n = 2 Ruddlesden–Popper Sr3Ti2O7
functional: HSE06
calculated largest E_g near the Fermi energy: 3.438 eV
calculated E_LUMO − E_HOMO: 3.438 eV
expt.: band gap = 3.22 eV (powder, photoelectrochemical photocurrent spectrum)

trigonal La2Y2Lu2O9 (space group P-3m1), Sc dopant on an Y site, 1 in 6
functional: r²SCAN+D3(BJ)-ATM
calculated largest E_g near the Fermi energy: 4.156 eV
calculated E_LUMO − E_HOMO: 4.156 eV

triclinic LiMnAsO5 (space group P-1), neutral Li vacancy, 32-atom cell
functional: HSE06
remark: doubtful
calculated largest E_g near the Fermi energy: 2.032 eV
calculated E_LUMO − E_HOMO: 2.032 eV
largest single-site spin moment (m_max): 2.842 μ_B

monoclinic LiZnCl3 (space group C2/m), neutral Zn vacancy, 30-atom cell
functional: HSEsol
calculated largest E_g near the Fermi energy: 3.325 eV
calculated E_LUMO − E_HOMO: 2.164 eV
M_tot per cell: 2 μ_B
largest single-site spin moment (m_max): 0.756 μ_B